DFT results

FePtNi (space group No. 156), (0001) plane strained biaxially by +2% by PW91 -> V/N 14 A^3/atom
TiV₂NbO₈ (space group No. 12), (010) plane strained biaxially by -1% by PET-OMat-S (machine-learned potential) -> V/N 11 A^3/atom
ordered SrHf₀.₅Ti₀.₅O₃ (space group No. 38), (001) plane strained biaxially by +2% by PBEsol -> V/N 13 A^3/atom
Ag₃Bi₂SbSe₆ (space group No. 164) by PBE -> V/N 25 A^3/atom
NbMoCN (space group No. 156) by MACE-MPA-0 (machine-learned potential) -> V/N 11 A^3/atom
ScInN2 (space group Cm), -1.2% uniaxial strain along [100] by PBEsol -> V/N 12 A^3/atom
mercury(II) sulfide (HgS) (space group No. 186), (0001) plane strained biaxially by +2.25% by PET-MAD-S 1.6 (machine-learned potential) -> V/N 27 A^3/atom; vs lab value: unstrained HgS (F-43m): volume 25.05 Å³/atom (diffraction)
Y₃BiO₄Se₂ (space group No. 38), (010) plane strained biaxially by -0.5% by LDA -> V/N 17 A^3/atom